Benchmark for Hg2GeTe4 (I-4)

Band gap
- calculated, mBJ: 0.69 eV
- calculated, Hartree-Fock: 6.02 eV
- calculated, DSH: 0.91 eV
- calculated, evGW0: 0.90 eV
- calculated, DFT-r2SCAN: 0.46 eV
- calculated, G0W0 with spin-orbit coupling: 0.60 eV
- calculated, HSEsol: 0.79 eV
- calculated, vdW-DF3-opt2: 0.00 eV
- calculated, rev-vdW-DF2: 0.00 eV
- calculated, DFT-HSE06: 0.79 eV
- calculated, DFT-PBEsol: 0.00 eV
- calculated, vdW-DF3-opt1: 0.00 eV
- calculated, r²SCAN+SOC: 0.20 eV
- calculated, r²SCANh: 0.92 eV
- expt.: 0.4 eV (polycrystal, Goldsmid-Sharp estimate from the measured Seebeck maximum)

Lattice thermal conductivity at 300 K
- calculated, Boltzmann equation in r²SCAN: 1.05 W/(m K)
- calculated, Boltzmann equation in r²SCAN+rVV10: 1.09 W/(m K)
- expt.: 1 W/(m K) (thermal conductivity, polycrystal, 323 K, less the electrons' part)